{"compound": "Cd2Zr3O8", "space_group": "C2/m", "method": "r2SCAN", "lattice parameter a [angstrom]": 10.63, "cell parameter along the b axis [angstrom]": 6.446, "lattice parameter c [angstrom]": 5.535, "mass per unit volume [g/cc]": 5.642, "mean distance to the closest neighbouring atom [angstrom]": 2.100, "∠(a, c) of the conventional cell [degrees]": 103.5}
{"compound": "VSn", "space_group": "P6/mmm", "method": "r2SCAN", "lattice parameter a [angstrom]": 5.436, "lattice parameter c [angstrom]": 4.622, "mass per unit volume [g/cc]": 7.145, "mean distance to the closest neighbouring atom [angstrom]": 2.743}
{"compound": "AlSiS", "space_group": "R-3m", "system": "under 2 GPa", "method": "r2SCAN+D3(BJ)", "lattice parameter a [angstrom]": 3.660, "lattice parameter c [angstrom]": 31.62, "mass per unit volume [g/cc]": 2.366, "mean distance to the closest neighbouring atom [angstrom]": 2.307, "shortest S–X distance (X in the first shell) [angstrom]": 2.320, "d_max from S to its first coordination shell [angstrom]": 2.320}
{"compound": "La2Fe2Al2C", "space_group": "C2/m", "method": "r2SCAN", "lattice parameter a [angstrom]": 11.33, "cell parameter along the b axis [angstrom]": 4.172, "lattice parameter c [angstrom]": 7.457, "mass per unit volume [g/cc]": 5.668, "mean distance to the closest neighbouring atom [angstrom]": 2.227, "∠(a, c) of the conventional cell [degrees]": 130.8}
{"compound": "HgN2", "space_group": "C2/m", "method": "r2SCAN", "lattice parameter a [angstrom]": 3.557, "mass per unit volume [g/cc]": 4.821, "mean distance to the closest neighbouring atom [angstrom]": 1.871, "∠(a, c) of the conventional cell [degrees]": 96.06}
{"compound": "Ga3AlPAs3", "space_group": "Pmm2", "method": "r2SCAN", "lattice parameter a [angstrom]": 3.972, "cell parameter along the b axis [angstrom]": 7.944, "lattice parameter c [angstrom]": 5.615, "mass per unit volume [g/cc]": 4.610, "mean distance to the closest neighbouring atom [angstrom]": 2.412, "mean interatomic distance between arsenic and its 4 nearest neighbouring atoms [angstrom]": 2.448}
{"compound": "monoclinic HfO2", "space_group": "P21/c", "method": "r2SCAN", "lattice parameter a [angstrom]": 5.093, "cell parameter along the b axis [angstrom]": 5.159, "lattice parameter c [angstrom]": 5.269, "mass per unit volume [g/cc]": 10.24, "∠(a, c) of the conventional cell [degrees]": 99.48, "d_max from O to its first coordination shell [angstrom]": 2.237, "experimental value": "a = 5.117, b = 5.175, c = 5.291 Å (on the paper's own axes), density 10.108 g/cm³ (monoclinic, baddeleyite type, 298 K, X-ray density)"}
{"compound": "CaNi2Ga", "space_group": "R-3m", "method": "r2SCAN", "lattice parameter a [angstrom]": 4.101, "lattice parameter c [angstrom]": 14.70, "mass per unit volume [g/cc]": 5.287, "mean distance to the closest neighbouring atom [angstrom]": 2.480}